Calculations on Ta-site Hf in cubic Ta3Ir in No. 223 (sublattice concentration 1/24) with r2SCAN meta-GGA yield a unit cell dimension a of 5.153 Å, an average distance from the impurity site to the 14 nearest atoms of 3.008 Å and a relative change in volume per atom of 0.409 %.
Calculations on P-site S in monoclinic Y2Pt6P in No. 12 (x_S = 25%) with r2SCAN meta-GGA yield a unit cell dimension a of 9.672 Å, a b lattice parameter of 5.582 Å, a c lattice constant of 6.040 Å, an average distance from the impurity site to the 6 nearest atoms of 2.459 Å and a relative change in volume per atom of 0.355 %.
With r2SCAN meta-GGA, we obtain for Bi-site Sb in tetragonal Ca2BiO4 in No. 141 (sublattice concentration 1/4) a unit cell dimension a of 6.725 Å, a c lattice constant of 9.553 Å, an average distance from the impurity site to the 4 nearest atoms of 1.904 Å and a relative change in volume per atom of -0.813 %.
With r2SCAN meta-GGA, we obtain for tetragonal LiAg3I4 in No. 121 a unit cell dimension a of 6.535 Å and a c lattice constant of 13.05 Å.
With r2SCAN meta-GGA, we obtain for Hg-site In in fluorite-type HgF2 (sublattice concentration 1/16) a unit cell dimension a of 5.542 Å, an average distance from the impurity site to the 8 nearest atoms of 2.220 Å and a relative change in volume per atom of -0.267 %.
Calculations on triclinic Hf2ZnSi in No. 2 with r2SCAN meta-GGA yield a unit cell dimension a of 3.713 Å, a b lattice parameter of 5.325 Å and a c lattice constant of 7.588 Å.
Calculations on KBiSTe in R3m with r2SCAN meta-GGA yield a unit cell dimension a of 4.339 Å and a c lattice constant of 23.53 Å.
Calculations on Ca-site Mg in cubic BaSrCaFeO6 in No. 216 (sublattice concentration 1/4) with r2SCAN meta-GGA yield a unit cell dimension a of 8.078 Å, an average distance from the impurity site to the 6 nearest atoms of 2.126 Å and a relative change in volume per atom of -2.271 %.
Calculations on tetragonal TiNbGa6 in No. 123 with r2SCAN meta-GGA yield a unit cell dimension a of 3.770 Å and a c lattice constant of 8.750 Å.
With DFT (PBEsol), we obtain for Fe-site Au (site 1 of 2) in tetragonal Fe3Ni in No. 139 (sublattice concentration 1/27) a unit cell dimension a of 3.488 Å, a c lattice constant of 7.344 Å, an average distance from the impurity site to the 12 nearest atoms of 2.562 Å and a relative change in volume per atom of 2.067 %.
Calculations on trigonal Ca3LaZn8 in No. 143 with r2SCAN meta-GGA yield a unit cell dimension a of 5.605 Å and a c lattice constant of 8.772 Å.
Calculations on Cl substituting for Se (next to 2 Sc and 4 Y) in YScSe2 in P4/mmm (1 in 16) with r2SCAN meta-GGA yield a unit cell dimension a of 3.976 Å, a c lattice constant of 5.646 Å, an average distance from the impurity site to the 6 nearest atoms of 2.954 Å and a relative change in volume per atom of -0.133 %.
Calculations on Sn-site In (next to 3 Br and 3 I) in trigonal Sn3Br2I4 in No. 164 (sublattice concentration 1/12) with rVV10 yield a unit cell dimension a of 4.479 Å, a c lattice constant of 20.20 Å, an average distance from the impurity site to the 6 nearest atoms of 3.097 Å and a relative change in volume per atom of -0.413 %.
When BaSiO3 (P212121) is measured, a = 4.58, b = 5.611, c = 12.431 Å (XRD, on the paper's own axes) and the density is 4.399 g/cm³ (orthorhombic, 298 K). With HSE06 hybrid DFT, we obtain for orthorhombic BaSiO3 a unit cell dimension a of 4.579 Å, a b lattice parameter of 5.625 Å, a c lattice constant of 12.55 Å, a density of 4.384 g/cc, an average nearest-neighbour interatomic distance of 1.818 Å and a smallest interatomic separation of 1.599 Å.
Calculations on rhombohedral Ga3Al4P7 in No. 146 with r2SCAN meta-GGA yield a unit cell dimension a of 10.23 Å and a c lattice constant of 9.476 Å.
Calculations on Ge-site Al in triclinic GeBiTe3 in No. 2 (sublattice concentration 1/6) with DFT (PBEsol) yield a unit cell dimension a of 4.219 Å, a b lattice parameter of 6.081 Å, a c lattice constant of 11.96 Å, an average distance from the impurity site to the 6 nearest atoms of 2.873 Å and a relative change in volume per atom of 0.138 %.
Calculations on Cu-site Ag (site 3 of 4) in monoclinic ordered Mg0.75Zn0.25Cu2 in No. 8 (sublattice concentration 1/24) with r2SCAN meta-GGA yield a unit cell dimension a of 8.489 Å, a b lattice parameter of 4.918 Å, a c lattice constant of 8.479 Å, an average distance from the impurity site to the 6 nearest atoms of 2.556 Å and a relative change in volume per atom of 1.546 %.
With rVV10, we obtain for Pt-site Rh in triclinic PtBr2I2 in No. 2 (sublattice concentration 1/6) a unit cell dimension a of 6.915 Å, a b lattice parameter of 7.003 Å, a c lattice constant of 7.012 Å, an average distance from the impurity site to the 6 nearest atoms of 2.651 Å and a relative change in volume per atom of -1.519 %.
Calculations on Ir-site Mg (site 1 of 2) in tetragonal FeIr3 in No. 123 (sublattice concentration 1/24) with DFT (PBEsol) yield a unit cell dimension a of 3.768 Å, a c lattice constant of 3.775 Å, an average distance from the impurity site to the 12 nearest atoms of 2.698 Å and a relative change in volume per atom of 0.234 %.
With r2SCAN meta-GGA, we obtain for cubic NbMnNiGa in No. 216 a unit cell dimension a of 5.945 Å, a density of 8.733 g/cc, an average nearest-neighbour interatomic distance of 2.574 Å and an average distance between Ga and its 8 nearest neighbours of 2.574 Å.
With r2SCAN meta-GGA, we obtain for Pt-site Co (site 2 of 4) in tetragonal Zr2Pt9Sn in No. 123 (sublattice concentration 1/18) a unit cell dimension a of 4.008 Å, a c lattice constant of 12.06 Å, an average distance from the impurity site to the 12 nearest atoms of 2.811 Å and a relative change in volume per atom of -0.871 %.
Experiment gives Cr3B4 (Immm) a = 2.949, b = 2.992 Å (powder, X-ray diffraction, on the paper's own axes) and a density of 5.76 g/cm³ (orthorhombic). Calculations on orthorhombic Cr3B4 in No. 71 with DFT (PBEsol) yield a unit cell dimension a of 2.888 Å, a b lattice parameter of 2.923 Å, a c lattice constant of 12.94 Å, a density of 6.059 g/cc, an average nearest-neighbour interatomic distance of 1.914 Å and an average distance between Cr and its 7 nearest neighbours of 2.174 Å.
Calculations on C substituting for O (site 3 of 4) in monoclinic LaTaO4 in P21/c (6.25% C) with HSE06 hybrid DFT yield a unit cell dimension a of 7.626 Å, a b lattice parameter of 5.518 Å, a c lattice constant of 8.053 Å, an average distance from the impurity site to the 2 nearest atoms of 2.154 Å and a relative change in volume per atom of 1.679 %.
Experimentally, Pb3Se2Br2 (cubic) has a density of 7.707 g/cm³ (X-ray density). With r2SCAN meta-GGA, we obtain for Pb3Se2Br2 in P-1 a unit cell dimension a of 4.363 Å, a b lattice parameter of 7.539 Å, a c lattice constant of 7.956 Å, a density of 6.353 g/cc, an average nearest-neighbour interatomic distance of 2.964 Å and an average distance between Se and its 5 nearest neighbours of 3.015 Å.
Calculations on orthorhombic TaV3Mo4 in No. 47 with r2SCAN meta-GGA yield a unit cell dimension a of 3.107 Å, a b lattice parameter of 4.409 Å and a c lattice constant of 8.713 Å.
With r2SCAN meta-GGA, we obtain for tetragonal Au5Ag4Ge in No. 123 a unit cell dimension a of 2.918 Å, a c lattice constant of 20.60 Å, a density of 14.09 g/cc, an average nearest-neighbour interatomic distance of 2.906 Å and a smallest interatomic separation of 2.900 Å.
With r2SCAN meta-GGA, we obtain for Sc-site Hf in tetragonal BaScAu in No. 129 (sublattice concentration 1/8) a unit cell dimension a of 4.878 Å, a c lattice constant of 7.591 Å, an average distance from the impurity site to the 4 nearest atoms of 2.747 Å and a relative change in volume per atom of -0.215 %.
Calculations on a thin film exposing the (0001) face of MnIr2Al4 (around 13 Å in thickness, indices relative to the ordered structure's axes) with DFT (PBEsol) yield a unit cell dimension a of 4.212 Å, an average nearest-neighbour interatomic distance of 2.500 Å and a thickness between the outermost atoms of 11.68 Å.
With r2SCAN meta-GGA, we obtain for In-site Sn (site 3 of 5) in triclinic In5GaP2Sb4 in No. 1 (sublattice concentration 1/10) a unit cell dimension a of 4.455 Å, a b lattice parameter of 7.750 Å, a c lattice constant of 11.73 Å, an average distance from the impurity site to the 4 nearest atoms of 2.772 Å and a relative change in volume per atom of 1.178 %.
With r2SCAN meta-GGA, we obtain for hexagonal Ba4SrInGa5 in No. 187 a unit cell dimension a of 6.009 Å and a c lattice constant of 10.87 Å.
Calculations on tetragonal CrZn4 in No. 87 with r2SCAN meta-GGA yield a unit cell dimension a of 6.011 Å, a c lattice constant of 3.971 Å, a density of 7.256 g/cc, an average nearest-neighbour interatomic distance of 2.662 Å and a smallest interatomic separation of 2.646 Å.
Calculations on Pb substituting for Bi in Au4InBiSb2 in I4/mmm (1 in 4) with r2SCAN meta-GGA yield a unit cell dimension a of 5.742 Å, a c lattice constant of 11.48 Å, an average distance from the impurity site to the 6 nearest atoms of 2.902 Å and a relative change in volume per atom of -0.018 %.